1. rhombohedral MgGeSSe [#160]: PET-OMat-S (machine-learned potential) bulk modulus 55 GPa
2. zinc-blende MgSe [F-43m]: PBE+U bulk modulus 45 GPa [measured: MgSe (Fm-3m): bulk modulus = 62.8 GPa (powder, energy-dispersive X-ray diffraction under pressure)]
3. rhombohedral Hg2Cd3S4Se [#160]: Stillinger-Weber (force field) bulk modulus 62 GPa
4. NaCuO [P4/mmm]: MACE-MPA-0 (machine-learned potential) bulk modulus 56 GPa
5. tetragonal GaIn2As3 [#119], with the lattice vectors of In2GaP3: PBE bulk modulus 88 GPa
6. rhombohedral AlCuO2 [#160]: SevenNet-l3i5 (machine-learned potential) (remark: doubtful: the cell is unstable against strain in DFT) bulk modulus 87 GPa [measured: AlCuO2 (R-3m): bulk modulus = 200 GPa (high-pressure X-ray diffraction)]
7. orthorhombic ZrSi3O8 [#65]: LDA bulk modulus 278 GPa
8. tetragonal Al2Pt [#140]: r2SCAN bulk modulus 146 GPa